Relaxed structures from a DFT study of As on N's site in Si2ON2 (Cmc21)

They can include metastable forms and reference structures, such as a clean host or a free molecule. Learned potentials proposed many of the starting structures, and made any amorphous part.

A periodic cell (AsN31O16Si32, charge +4), relaxed in r2SCAN with forces of up to 0.16 eV/Å left:
80
Lattice="8.8846 -5.5009 0 -8.8846 -5.5009 0 0 -5.5009 -9.712" pbc="T T T"
Si -2.815 -12.903 -9.694
Si -1.505 -10.194 -9.704
Si 7.226 -10.193 -9.684
Si -2.852 -7.508 -9.637
O -4.385 -12.542 -9.457
O 0.046 -9.78 -9.474
O -0.042 -15.51 -9.358
O 4.24 -13.054 -9.063
N -6.902 -11.742 -8.983
N 1.919 -11.635 -8.981
N 2.575 -8.939 -8.982
N -2.476 -14.41 -8.92
N -1.858 -11.692 -8.923
N 6.757 -11.668 -8.896
N -2.403 -8.963 -8.899
N 2.238 -14.461 -8.835
Si -5.326 -8.513 -7.769
Si 1.512 -6.595 -7.414
Si 1.555 -11.707 -7.313
Si 2.939 -9.093 -7.31
Si 6.029 -9.051 -7.255
Si -1.649 -6.3 -7.252
Si -1.551 -11.846 -7.244
Si -2.662 -9.124 -7.222
O -4.304 -9.465 -7.061
As -7.94 -9.078 -7.131
O -0.028 -6.569 -7.075
O 0.051 -12.171 -6.977
O 4.475 -9.43 -7.004
N 2.491 -13.135 -6.642
N -2.468 -13.069 -6.483
N -1.827 -10.353 -6.456
N 1.973 -10.289 -6.525
N 6.948 -10.297 -6.5
N -2.449 -7.592 -6.494
N 2.528 -7.578 -6.534
Si -5.98 -7.449 -4.855
Si -1.527 -10.192 -4.768
Si 1.586 -10.189 -4.837
Si 2.905 -7.458 -4.848
Si -2.827 -7.434 -4.821
Si 6.025 -7.411 -4.81
Si -1.613 -4.657 -4.817
Si 1.567 -4.693 -4.798
O -4.425 -7.086 -4.743
O 0.006 -4.266 -4.699
O 4.447 -7.077 -4.603
O 0.041 -9.848 -4.532
N -6.32 -8.977 -4.153
N 1.919 -6.223 -4.152
N 1.921 -11.747 -4.142
N 2.549 -8.969 -4.108
N -2.476 -8.936 -4.071
N -1.924 -6.174 -4.078
N -1.934 -11.696 -4.037
N 6.376 -8.924 -4.043
Si -7.351 -6.402 -2.457
Si 1.549 -6.331 -2.463
Si 2.93 -3.611 -2.45
Si -2.838 -9.083 -2.4
Si 2.886 -9.144 -2.444
Si 7.289 -6.357 -2.367
Si -1.568 -6.333 -2.403
Si -2.893 -3.607 -2.379
O -4.406 -9.439 -2.162
O 0.009 -6.668 -2.163
O -4.457 -3.967 -2.102
O -0.023 -1.233 -2.124
N 1.906 -10.361 -1.697
N -6.35 -7.596 -1.714
N -2.478 -7.573 -1.651
N 2.498 -7.598 -1.707
N 1.967 -4.835 -1.719
N -1.922 -10.329 -1.638
N 6.271 -7.564 -1.6
N -1.921 -4.82 -1.645
Si 2.632 -7.417 -0.068
Si -7.386 -4.808 -0.061
Si 1.591 -4.606 -0.061
Si 2.979 -1.952 -0.059

A periodic cell (AsN31O16Si32, charge -4), relaxed in r2SCAN with forces of up to 0.20 eV/Å left:
80
Lattice="8.8846 -5.5009 0 -8.8846 -5.5009 0 0 -5.5009 -9.712" pbc="T T T"
Si -2.924 -12.956 -9.678
Si -7.301 -10.187 -9.703
Si -1.635 -10.183 -9.675
Si 1.558 -10.225 -9.651
Si 7.298 -10.2 -9.686
Si 2.782 -7.436 -9.666
O -0.018 -15.329 -9.547
O -4.499 -12.703 -9.453
O -0.034 -9.96 -9.457
N 2.561 -14.425 -9.143
N -6.974 -11.689 -8.974
N -2.531 -8.93 -8.973
N -2.517 -14.459 -8.923
N -2.038 -11.694 -8.946
N 2.002 -11.717 -8.92
N 6.922 -11.698 -8.922
N 2.414 -8.946 -8.91
O -4.521 -8.087 -7.691
Si -5.934 -9.098 -7.432
Si 1.531 -11.908 -7.268
Si -1.614 -11.787 -7.272
Si -3.147 -9.017 -7.274
O -0.056 -12.229 -7.188
Si 5.957 -9.083 -7.247
Si 2.766 -9.008 -7.227
Si -1.515 -6.329 -7.247
O 0.07 -6.378 -7.07
Si 1.693 -5.781 -7.144
O 4.368 -9.371 -7.044
N -1.729 -10.248 -6.581
N 2.211 -13.234 -6.463
N -2.526 -13.07 -6.504
N 1.898 -10.36 -6.516
N 6.851 -10.331 -6.492
N -2.32 -7.611 -6.46
N 2.446 -7.49 -6.49
As -4.559 -10.443 -6.142
Si -1.562 -10.179 -4.898
Si -6.083 -7.591 -4.884
Si -2.872 -7.479 -4.871
Si 1.611 -4.861 -4.929
Si 1.573 -10.259 -4.831
Si 2.831 -7.463 -4.83
Si 5.976 -7.432 -4.831
Si -1.581 -4.708 -4.84
O -4.482 -7.24 -4.691
O -0.008 -4.489 -4.609
O 0.013 -9.969 -4.497
O 4.415 -7.364 -4.412
N 1.995 -11.76 -4.093
N -1.992 -11.679 -4.097
N 2.457 -9.001 -4.097
N 6.449 -8.934 -4.077
N -2.054 -6.186 -4.053
N -6.539 -9.002 -4.019
N -2.4 -8.923 -4.04
N 1.938 -6.281 -3.982
Si -2.887 -9.112 -2.422
Si 2.837 -9.102 -2.427
Si -7.287 -6.37 -2.433
Si 1.521 -6.37 -2.372
Si -1.643 -6.348 -2.402
Si 7.313 -6.341 -2.44
Si -2.861 -3.579 -2.423
Si 2.812 -3.635 -2.408
O 0.006 -12.148 -2.226
O -4.47 -9.435 -2.224
O 4.437 -9.377 -2.204
O -0.07 -6.658 -2.142
N 1.947 -10.369 -1.692
N 2.413 -7.618 -1.681
N 6.486 -7.615 -1.666
N -1.989 -10.358 -1.645
N -6.414 -7.625 -1.643
N -2.549 -7.603 -1.638
N 1.93 -4.873 -1.603
N -1.998 -4.848 -1.643
O 4.473 -6.879 -0.213
Si 2.945 -7.412 -0.048
Si -2.892 -1.922 -0.005

A periodic cell (AsN31O16Si32, charge +3, atomic moments summing to 0.6 μB), relaxed in r2SCAN with forces of up to 0.24 eV/Å left:
80
Lattice="8.8846 -5.5009 0 -8.8846 -5.5009 0 0 -5.5009 -9.712" pbc="T T T"
Si -2.823 -12.917 -9.68
Si -1.505 -10.2 -9.699
Si 7.253 -10.191 -9.688
Si -2.849 -7.493 -9.616
O -0.031 -15.467 -9.452
O -4.391 -12.551 -9.461
O 0.052 -9.814 -9.473
O 4.313 -12.97 -9.064
N 2.393 -14.443 -9.021
N -6.907 -11.703 -9.013
N 1.957 -11.65 -9.01
N 2.577 -8.929 -8.993
N -2.472 -14.424 -8.909
N -1.873 -11.695 -8.919
N 6.799 -11.663 -8.884
N -2.382 -8.956 -8.896
Si -5.347 -8.524 -7.821
Si 1.533 -6.457 -7.404
Si 1.576 -11.761 -7.341
Si 2.932 -9.069 -7.315
Si -1.532 -11.858 -7.246
Si -2.675 -9.132 -7.227
Si 6.044 -9.061 -7.243
Si -1.62 -6.321 -7.24
O -4.312 -9.47 -7.103
O -0.023 -6.656 -7.081
O 0.06 -12.187 -7.015
O 4.48 -9.417 -6.991
As -7.977 -9.317 -6.893
N 2.534 -13.153 -6.66
N 1.979 -10.307 -6.56
N 2.53 -7.535 -6.561
N -2.455 -13.078 -6.475
N -1.842 -10.365 -6.457
N 7.011 -10.296 -6.47
N -2.465 -7.597 -6.487
Si 1.591 -10.189 -4.874
Si -5.988 -7.457 -4.883
Si 2.888 -7.422 -4.873
Si -1.529 -10.208 -4.773
Si -2.847 -7.46 -4.813
Si 6.003 -7.414 -4.811
Si -1.65 -4.675 -4.751
O -4.433 -7.113 -4.708
Si 1.486 -4.64 -4.707
O 0.04 -9.857 -4.562
O 4.434 -7.039 -4.621
O -0.08 -4.328 -4.387
N 1.921 -11.741 -4.168
N 1.904 -6.195 -4.158
N -6.342 -8.952 -4.122
N -2.48 -8.959 -4.066
N 2.545 -8.952 -4.148
N -1.972 -6.202 -4.053
N -1.937 -11.712 -4.037
N 6.303 -8.934 -4.038
Si 2.872 -9.124 -2.476
Si -7.353 -6.378 -2.477
Si 1.552 -6.314 -2.473
Si -2.845 -9.096 -2.393
Si 7.285 -6.368 -2.366
Si -1.572 -6.348 -2.388
Si -2.918 -3.608 -2.361
Si 2.92 -3.579 -2.435
O -4.418 -9.418 -2.154
O 0.011 -6.666 -2.163
O -4.479 -3.969 -2.096
O -0.024 -1.235 -2.148
N 2.541 -7.554 -1.766
N 1.882 -10.334 -1.747
N -6.355 -7.564 -1.712
N 1.958 -4.815 -1.722
N -1.951 -10.35 -1.635
N -2.466 -7.596 -1.634
N 6.276 -7.571 -1.586
N -1.939 -4.828 -1.639
Si 2.711 -7.414 -0.12
Si -7.358 -4.743 -0.084
Si 1.604 -4.617 -0.054
Si 2.956 -1.926 -0.053

A periodic cell (AsN31O16Si32, charge +1, atomic moments summing to 0.6 μB), relaxed in r2SCAN with forces of up to 0.34 eV/Å left:
80
Lattice="8.8846 -5.5009 0 -8.8846 -5.5009 0 0 -5.5009 -9.712" pbc="T T T"
Si -2.828 -12.974 -9.671
Si -1.572 -10.211 -9.693
Si 7.336 -10.217 -9.703
Si -2.843 -7.453 -9.696
O 0.034 -15.363 -9.553
O 4.476 -12.566 -9.477
O -0.002 -9.843 -9.462
O -4.398 -12.628 -9.435
N 2.6 -14.415 -9.111
N -6.926 -11.698 -9.033
N 1.971 -11.665 -8.993
N 2.525 -8.923 -8.973
N -2.44 -14.481 -8.908
N -1.901 -11.727 -8.925
N 6.948 -11.711 -8.921
N -2.508 -8.972 -8.928
Si -5.871 -8.925 -7.467
Si 1.455 -6.467 -7.412
Si -1.528 -11.875 -7.256
Si 1.607 -11.765 -7.324
Si -2.86 -9.158 -7.262
Si 2.929 -9.048 -7.302
Si -1.612 -6.438 -7.255
Si 6.079 -9.126 -7.241
O -0.07 -6.977 -7.12
O 0.065 -12.147 -7.013
O -4.458 -9.534 -7.036
O 4.491 -9.41 -7.013
As -7.965 -9.76 -6.778
N 2.631 -12.989 -6.587
N 1.972 -10.275 -6.555
N 2.53 -7.511 -6.569
N -2.421 -13.131 -6.486
N -1.938 -10.378 -6.498
N -2.587 -7.631 -6.498
N -1.863 -4.894 -6.452
Si 1.584 -10.149 -4.878
Si 2.863 -7.368 -4.879
Si -1.557 -10.228 -4.826
Si -2.894 -7.506 -4.809
Si -6.011 -7.425 -4.85
Si 5.999 -7.449 -4.834
O 4.436 -7.03 -4.652
Si -1.658 -4.735 -4.72
O 0.01 -9.854 -4.621
Si 1.36 -4.609 -4.617
O -4.453 -7.164 -4.541
N -1.914 -11.746 -4.079
N 1.942 -11.677 -4.146
N -2.502 -9.008 -4.072
N 6.252 -8.984 -4.081
N -6.429 -8.914 -4.082
N 2.516 -8.901 -4.143
N 1.898 -6.163 -4.11
O -0.174 -4.388 -4.109
N -1.992 -6.27 -4.049
Si 2.875 -9.059 -2.469
Si -7.294 -6.333 -2.462
Si -2.862 -9.146 -2.397
Si -1.586 -6.391 -2.381
Si 7.339 -6.387 -2.409
Si 1.545 -6.32 -2.43
Si -2.897 -3.62 -2.385
Si 2.892 -3.577 -2.42
O 0.034 -12.189 -2.178
O -4.441 -9.457 -2.176
O 4.417 -9.401 -2.123
O -0.006 -6.686 -2.143
N 1.946 -10.309 -1.746
N -6.327 -7.549 -1.706
N 2.529 -7.531 -1.737
N 1.924 -4.8 -1.69
N -1.952 -10.392 -1.647
N -2.477 -7.65 -1.628
N 6.43 -7.628 -1.644
N -1.99 -4.882 -1.638
Si 2.916 -7.361 -0.09
Si -7.276 -4.677 -0.081
Si 1.569 -4.645 -0.017
Si 2.925 -1.928 -0.037

A periodic cell (AsN63O32Si64, charge +1, atomic moments summing to 0.7 μB), relaxed in r2SCAN:
160
Lattice="-8.8846 0 9.712 8.8846 0 9.712 -8.8846 11.0019 0" pbc="T T T"
N -6.383 7.599 0.73
Si -7.426 10.068 2.296
Si -2.836 1.911 2.446
Si -1.565 4.67 2.433
Si -6.009 7.46 2.405
O -8.964 9.602 2.574
O -4.448 7.13 2.678
As 0.955 1.274 2.927
N -6.386 9.004 3.148
N -1.879 0.658 3.234
N -2.464 3.415 3.199
N -6.957 6.231 3.15
Si -6.016 3.616 4.823
Si -7.329 6.374 4.823
Si -6.034 9.138 4.838
Si -2.894 3.587 4.86
Si -1.59 6.327 4.858
Si -1.651 0.803 4.96
Si 1.388 0.906 5.098
O -4.454 3.973 5.074
O -8.9 6.69 5.087
O -4.455 9.445 5.073
O -0.159 1.135 5.57
N -6.371 2.093 5.565
N -2.615 2.058 5.611
N 2.474 2.11 5.645
N -1.944 4.811 5.611
N -6.964 4.855 5.558
N -6.399 7.618 5.578
N -2.52 7.571 5.604
N -10.88 10.273 5.635
N -6.973 10.356 5.623
Si -6.015 1.953 7.236
Si -7.331 4.715 7.227
Si -2.899 1.925 7.303
Si 2.887 1.949 7.315
Si -1.568 4.672 7.281
Si 1.574 4.688 7.273
Si -11.768 7.406 7.288
Si -2.877 7.421 7.28
Si -6.017 7.452 7.25
Si -10.472 10.155 7.302
Si -7.327 10.181 7.306
Si -1.57 10.165 7.278
O 4.449 1.597 7.53
O 0.007 4.348 7.517
O -8.884 4.354 7.516
O -4.454 7.104 7.514
O -4.466 1.619 7.569
O -8.895 9.844 7.557
N -6.947 0.705 7.967
N -1.979 0.669 8.044
N 1.933 0.706 8.033
N -2.485 3.429 8.041
N -6.365 3.491 7.952
N 2.521 3.467 8.04
N -10.84 6.169 8.041
N -6.964 6.22 7.994
N -1.946 6.182 8.035
N 1.928 6.205 8.014
N -11.387 8.909 8.048
N -2.498 8.929 8.037
N -6.374 8.954 8.026
Si -7.286 0.843 9.631
Si -5.978 3.659 9.601
Si -1.576 0.825 9.706
Si 7.323 0.828 9.699
Si 1.568 0.853 9.71
Si -11.737 3.572 9.722
Si -2.846 3.594 9.709
Si 2.886 3.604 9.714
Si -10.464 6.327 9.711
Si -1.566 6.341 9.707
Si -7.325 6.365 9.667
Si 1.571 6.351 9.691
Si -14.874 9.083 9.652
Si -11.748 9.074 9.716
Si -6.013 9.099 9.699
Si -2.875 9.084 9.706
O -8.86 1.171 9.867
O -4.42 3.967 9.938
O -8.892 6.668 9.945
O 0.003 6.681 9.948
O -13.318 9.423 9.946
O -0.007 1.173 9.951
O 4.462 3.901 9.973
O -4.443 9.415 9.955
N -6.275 2.104 10.304
N -6.936 4.844 10.413
N -6.393 7.587 10.44
N -15.832 10.319 10.38
N -6.945 10.338 10.447
N -2.505 2.073 10.463
N 2.514 2.085 10.453
N 6.427 2.067 10.487
N -10.81 4.814 10.472
N -1.919 4.826 10.465
N 1.951 4.846 10.45
N -11.391 7.562 10.471
N -2.503 7.574 10.466
N -10.819 10.317 10.467
N -1.963 10.337 10.473
Si -5.858 2.091 11.948
Si -2.822 1.914 12.138
Si 2.896 1.939 12.125
Si -7.318 4.735 12.082
Si -1.559 4.679 12.138
Si 1.58 4.702 12.122
Si -11.753 7.424 12.143
Si -6.018 7.444 12.111
Si -2.896 7.404 12.132
Si -1.629 10.122 12.144
Si -10.442 10.165 12.137
Si -7.304 10.194 12.12
O -4.421 1.549 12.381
O 4.471 1.587 12.388
O -8.862 4.355 12.377
O 0.013 4.361 12.389
O -4.464 7.054 12.359
O -8.869 9.852 12.382
N -6.289 3.516 12.833
N -1.925 0.674 12.895
N 1.95 0.705 12.869
N -2.496 3.429 12.887
N 2.524 3.462 12.86
N -10.838 6.173 12.896
N -6.963 6.213 12.866
N -1.954 6.181 12.892
N -11.375 8.932 12.893
N -2.585 8.923 12.901
N -6.371 8.951 12.866
Si 1.575 0.849 14.539
Si -7.332 6.341 14.547
Si -6.038 9.086 14.546
Si -1.56 0.824 14.571
Si -6 3.596 14.575
Si -2.85 3.571 14.567
Si -1.582 6.328 14.565
Si -2.921 9.048 14.583
Si -11.766 9.086 14.562
O 0.006 1.175 14.802
O -4.43 3.889 14.807
O -8.901 6.655 14.803
O -4.477 9.402 14.84
N -2.497 2.061 15.32
N -6.946 4.829 15.297
N -1.934 4.813 15.319
N -2.531 7.544 15.323
N -6.402 7.573 15.293
N -10.824 10.316 15.318
N -6.966 10.33 15.281
Si -2.862 1.916 16.995
Si -1.575 4.666 16.996
Si -6.018 7.43 16.963
Si -7.317 10.183 16.953
O -4.457 7.083 17.233
O -8.881 9.846 17.234
N -1.948 0.67 17.746
N -6.366 8.952 17.698
N -2.489 3.42 17.758

A periodic cell (AsN31O16Si32, charge -4), relaxed in HSE06 with forces of up to 0.41 eV/Å left:
80
Lattice="8.8846 -5.5009 0 -8.8846 -5.5009 0 0 -5.5009 -9.712" pbc="T T T"
Si -2.921 -12.958 -9.678
Si -7.3 -10.191 -9.699
Si -1.635 -10.185 -9.674
Si 7.299 -10.201 -9.683
Si 2.784 -7.437 -9.667
O -0.017 -15.337 -9.551
Si 1.558 -10.223 -9.65
O -4.497 -12.71 -9.462
O -0.034 -9.963 -9.463
N 2.559 -14.425 -9.137
N -6.97 -11.692 -8.973
N -2.53 -8.932 -8.969
N -2.514 -14.459 -8.92
N -2.04 -11.694 -8.944
N 2.004 -11.715 -8.917
N 6.921 -11.698 -8.92
N 2.412 -8.943 -8.909
O -4.522 -8.096 -7.697
Si -5.93 -9.1 -7.427
Si 1.529 -11.906 -7.266
Si -1.616 -11.785 -7.269
Si -3.154 -9.018 -7.274
O -0.058 -12.224 -7.191
Si 5.958 -9.085 -7.245
Si 2.766 -9.006 -7.225
Si -1.513 -6.331 -7.245
O 0.072 -6.375 -7.075
Si 1.694 -5.778 -7.148
O 4.368 -9.361 -7.047
N -1.729 -10.248 -6.58
N 2.21 -13.235 -6.466
N -2.519 -13.076 -6.502
N 1.9 -10.36 -6.515
N 6.849 -10.335 -6.489
N -2.323 -7.614 -6.462
N 2.442 -7.493 -6.488
As -4.558 -10.42 -6.157
Si -1.565 -10.18 -4.901
Si -6.083 -7.593 -4.887
Si -2.877 -7.484 -4.873
Si 1.61 -4.858 -4.937
Si 1.571 -10.257 -4.831
Si 2.834 -7.457 -4.832
Si 5.977 -7.428 -4.834
Si -1.581 -4.709 -4.837
O -4.484 -7.245 -4.689
O -0.008 -4.495 -4.606
O 0.009 -9.974 -4.503
O 4.417 -7.366 -4.42
N 1.995 -11.759 -4.093
N -1.99 -11.678 -4.093
N 2.457 -8.996 -4.099
N 6.449 -8.929 -4.077
N -2.061 -6.186 -4.054
N -6.546 -9.002 -4.019
N -2.398 -8.923 -4.037
N 1.943 -6.271 -3.982
Si -2.887 -9.114 -2.42
Si 2.837 -9.099 -2.427
Si -7.287 -6.369 -2.432
Si 1.522 -6.368 -2.372
Si -1.644 -6.349 -2.404
Si 7.314 -6.341 -2.437
Si -2.861 -3.58 -2.423
Si 2.813 -3.633 -2.41
O 0.007 -12.143 -2.227
O -4.47 -9.429 -2.224
O 4.436 -9.37 -2.206
O -0.07 -6.651 -2.149
N 1.952 -10.368 -1.69
N 2.411 -7.617 -1.677
N 6.488 -7.618 -1.662
N -1.992 -10.361 -1.64
N -6.417 -7.627 -1.643
N -2.543 -7.606 -1.637
N -2.002 -4.851 -1.642
N 1.933 -4.872 -1.601
O 4.473 -6.892 -0.207
Si 2.942 -7.414 -0.045
Si -2.89 -1.926 -0.001

A periodic cell (AsN31O16Si32, charge +4), relaxed in HSE06 with forces of up to 0.18 eV/Å left:
80
Lattice="8.8846 -5.5009 0 -8.8846 -5.5009 0 0 -5.5009 -9.712" pbc="T T T"
Si -2.812 -12.911 -9.692
Si -1.515 -10.199 -9.704
Si 7.238 -10.193 -9.686
Si -2.831 -7.507 -9.636
O -4.384 -12.564 -9.463
O 0.037 -9.789 -9.481
O -0.035 -15.513 -9.379
O 4.234 -13.052 -9.056
N -6.898 -11.745 -8.99
N 1.916 -11.631 -8.98
N 2.549 -8.929 -8.972
N -2.461 -14.413 -8.917
N -1.873 -11.689 -8.918
N 6.768 -11.669 -8.893
N -2.402 -8.961 -8.895
N 2.24 -14.468 -8.814
Si -5.318 -8.502 -7.772
Si 1.493 -6.668 -7.457
Si 1.549 -11.699 -7.313
Si 2.951 -9.098 -7.308
Si 6.045 -9.052 -7.254
Si -1.55 -11.842 -7.242
Si -2.671 -9.124 -7.218
Si -1.65 -6.3 -7.247
O -4.306 -9.455 -7.06
As -7.892 -9.047 -7.119
O -0.025 -6.566 -7.086
O 0.049 -12.13 -6.974
O 4.486 -9.412 -7.014
N 2.475 -13.144 -6.646
N -2.449 -13.075 -6.478
N -1.844 -10.354 -6.451
N 1.997 -10.295 -6.52
N 6.937 -10.309 -6.489
N -2.442 -7.595 -6.49
N 2.517 -7.588 -6.537
Si -5.981 -7.449 -4.853
Si 2.901 -7.449 -4.853
Si -1.528 -10.195 -4.769
Si 1.589 -10.185 -4.837
Si -2.828 -7.439 -4.818
Si 6.025 -7.415 -4.813
Si -1.615 -4.661 -4.81
Si 1.556 -4.681 -4.798
O -4.427 -7.106 -4.748
O 0 -4.29 -4.683
O 4.445 -7.082 -4.628
O 0.041 -9.862 -4.548
N 1.93 -6.206 -4.153
N 1.937 -11.736 -4.138
N -6.34 -8.968 -4.149
N 2.534 -8.954 -4.103
N -2.465 -8.935 -4.067
N -1.941 -6.174 -4.071
N -1.947 -11.694 -4.034
N 6.376 -8.924 -4.04
Si -7.348 -6.398 -2.456
Si 1.552 -6.328 -2.465
Si 2.929 -3.606 -2.452
Si -2.837 -9.085 -2.399
Si 2.883 -9.136 -2.442
Si 7.291 -6.357 -2.37
Si -1.569 -6.336 -2.402
Si -2.896 -3.606 -2.378
O -4.409 -9.425 -2.174
O 0.011 -6.652 -2.175
O 4.424 -9.452 -2.106
O -0.02 -1.224 -2.138
N 1.919 -10.362 -1.693
N -6.357 -7.598 -1.712
N 2.484 -7.598 -1.694
N 1.974 -4.834 -1.716
N -1.934 -10.337 -1.636
N -2.462 -7.583 -1.644
N 6.284 -7.569 -1.596
N -1.938 -4.827 -1.641
Si 2.63 -7.416 -0.056
Si -7.386 -4.808 -0.061
Si 1.58 -4.606 -0.063
Si 2.982 -1.957 -0.066

A periodic cell (AsN31O16Si32, charge +4), relaxed in DD-RSH-CAM with forces of up to 0.17 eV/Å left:
80
Lattice="8.8846 -5.5009 0 -8.8846 -5.5009 0 0 -5.5009 -9.712" pbc="T T T"
Si -2.802 -12.93 -9.686
Si -1.535 -10.212 -9.703
Si 7.252 -10.2 -9.688
Si -2.797 -7.508 -9.633
O -4.382 -12.651 -9.491
O 0.022 -9.849 -9.518
O -0.029 -15.553 -9.43
O 4.213 -13.065 -9.064
N -6.885 -11.751 -8.99
N 1.926 -11.625 -8.969
N -2.417 -14.416 -8.905
N -1.908 -11.686 -8.904
N 6.772 -11.668 -8.883
N -2.385 -8.955 -8.885
N 2.49 -8.912 -8.946
N 2.233 -14.476 -8.789
Si -5.321 -8.478 -7.779
Si 1.462 -6.787 -7.518
Si 1.553 -11.69 -7.31
Si 2.96 -9.108 -7.301
Si 6.067 -9.049 -7.252
Si -1.551 -11.836 -7.237
Si -2.667 -9.112 -7.211
Si -1.645 -6.292 -7.239
O -4.293 -9.383 -7.067
O 4.5 -9.351 -7.066
As -7.856 -9.017 -7.072
O -0.016 -6.516 -7.121
O 0.047 -12.057 -6.999
N 2.465 -13.132 -6.64
N -2.41 -13.087 -6.466
N 2.039 -10.311 -6.504
N 6.92 -10.318 -6.47
N -2.398 -7.598 -6.477
N 2.48 -7.619 -6.528
N -1.879 -10.361 -6.444
Si 2.887 -7.451 -4.85
Si -1.532 -10.208 -4.772
Si 1.6 -10.193 -4.833
Si -2.821 -7.452 -4.816
Si -5.976 -7.449 -4.847
Si 6.024 -7.427 -4.813
O -4.419 -7.182 -4.779
Si -1.625 -4.672 -4.794
Si 1.542 -4.668 -4.799
O 4.441 -7.147 -4.685
O 0.043 -9.94 -4.59
O -0.021 -4.366 -4.649
N 1.981 -11.722 -4.119
N -6.383 -8.943 -4.131
N -2.427 -8.931 -4.056
N 2.495 -8.939 -4.086
N -1.985 -6.172 -4.055
N 1.965 -6.184 -4.147
N -1.98 -11.691 -4.028
N 6.39 -8.921 -4.028
Si -7.336 -6.381 -2.451
Si 1.554 -6.309 -2.467
Si 2.92 -3.593 -2.453
Si -2.832 -9.081 -2.4
Si 2.871 -9.119 -2.434
Si -1.578 -6.33 -2.399
Si 7.291 -6.347 -2.375
Si -2.898 -3.598 -2.375
O -0.014 -12.157 -2.178
O -4.411 -9.354 -2.221
O 0.007 -6.573 -2.216
O 4.418 -9.371 -2.135
N 1.954 -10.364 -1.67
N -6.384 -7.602 -1.698
N 2.446 -7.596 -1.678
N 2.005 -4.835 -1.699
N -1.971 -10.349 -1.624
N -2.425 -7.597 -1.629
N 6.325 -7.577 -1.583
N -1.982 -4.838 -1.627
Si 1.569 -4.616 -0.061
Si 2.977 -1.969 -0.069
Si 2.622 -7.415 -0.047
Si -7.378 -4.808 -0.048

A periodic cell (AsN31O16Si32, charge -4), relaxed in DD-RSH-CAM:
80
Lattice="8.8846 -5.5009 0 -8.8846 -5.5009 0 0 -5.5009 -9.712" pbc="T T T"
Si -2.911 -12.964 -9.675
Si -7.302 -10.198 -9.692
Si -1.632 -10.196 -9.67
Si 1.563 -10.221 -9.654
Si 7.291 -10.211 -9.683
Si 2.789 -7.442 -9.672
O -0.024 -15.408 -9.583
O -4.49 -12.764 -9.508
O -0.031 -10.011 -9.498
N 2.515 -14.407 -9.127
N -6.937 -11.688 -8.967
N -2.499 -8.93 -8.959
N -2.482 -14.452 -8.908
N -2.053 -11.694 -8.929
N 2.034 -11.698 -8.914
N 6.879 -11.691 -8.91
N 2.391 -8.935 -8.902
O -4.519 -8.129 -7.719
Si -5.935 -9.076 -7.435
Si 1.55 -11.886 -7.268
Si -1.595 -11.783 -7.263
Si -3.156 -9.007 -7.278
O -0.032 -12.169 -7.213
Si 5.969 -9.072 -7.242
Si 2.771 -8.992 -7.226
Si -1.537 -6.325 -7.243
Si 1.66 -5.786 -7.15
O 4.377 -9.291 -7.081
O 0.043 -6.355 -7.107
N -1.747 -10.266 -6.559
N 2.229 -13.209 -6.465
N -2.472 -13.082 -6.487
N 1.937 -10.355 -6.504
N 6.826 -10.338 -6.474
N -2.34 -7.606 -6.454
N 2.412 -7.499 -6.475
As -4.565 -10.418 -6.152
Si -1.559 -10.193 -4.89
Si -6.081 -7.593 -4.88
Si -2.885 -7.496 -4.863
Si 1.591 -4.871 -4.913
Si 1.578 -10.258 -4.829
Si 2.838 -7.466 -4.833
Si 5.988 -7.445 -4.829
Si -1.594 -4.724 -4.826
O -4.485 -7.29 -4.682
O -0.025 -4.554 -4.598
O 0.015 -10.019 -4.528
O 4.425 -7.414 -4.485
N 2.014 -11.751 -4.083
N -2.014 -11.681 -4.078
N 2.436 -8.99 -4.082
N 6.464 -8.935 -4.06
N -6.573 -8.994 -4.018
N -2.378 -8.926 -4.03
N 1.986 -6.267 -3.968
N -2.085 -6.191 -4.041
Si -2.886 -9.104 -2.418
Si 2.836 -9.088 -2.42
Si -7.29 -6.356 -2.429
Si 1.529 -6.354 -2.374
Si -1.64 -6.343 -2.4
Si 7.31 -6.335 -2.431
Si -2.862 -3.574 -2.413
Si 2.809 -3.619 -2.415
O -4.473 -9.36 -2.254
O 0.004 -12.078 -2.249
O 4.435 -9.308 -2.222
O -0.063 -6.587 -2.188
N 1.98 -10.369 -1.678
N 2.382 -7.616 -1.669
N 6.516 -7.623 -1.651
N -2.028 -10.368 -1.631
N -6.45 -7.627 -1.638
N -2.501 -7.615 -1.624
N -2.033 -4.86 -1.629
N 1.963 -4.871 -1.596
O 4.47 -6.971 -0.219
Si 2.93 -7.417 -0.05
Si -2.888 -1.938 0
